| formula | symmetry | case | lab value | method | remark | result |
|---|---|---|---|---|---|---|
| Hf2RuPd | Fm-3m | - | - | HSE06 | doubtful: it includes the strain energy of another functional's geometry | E_f -0.8 eV per atom |
| In5Al2As4P3 | R3m | - | - | PET-MAD-S 1.6 (machine-learned potential) | - | average volume per atom 26 Å³ per atom |
| ordered BeHg0.5Zn0.5Se2 | P3m1 | - | - | HSE06 | - | average volume per atom 21 Å³ per atom |
| Pb4SSe2Te | R3m | at 2 GPa | - | GFN1-xTB (tight binding) | - | lowest q = 0 optical phonon frequency ν_opt (minus sign if imaginary) 26.86 cm-1 |
| SrCu4Sb2 | R-3m | - | - | HSE06 | - | average volume per atom 20 Å³ per atom |
| hexagonal FeGe | - | (10-10) in-plane biaxial strain of -3% | unstrained FeGe (cubic B20, P213): highest zone-centre phonon 290 cm⁻¹ (single crystal, far-infrared reflectivity) | PBEsol | without LO-TO splitting | highest Γ-point phonon frequency 363 cm-1 |
| SnPtS2TeSe | C2/m | uniaxially strained by +1.2% along [010] | - | r2SCAN+D3(BJ) | - | longest S–neighbour distance in the first coordination sphere 2.631 Å; mean transverse strain ε_trans -0.556 % |
| Sc2AlO | P63/mmc | - | - | r2SCAN | - | DOS within ~0.2 eV of E_F 0.407 states/eV per atom |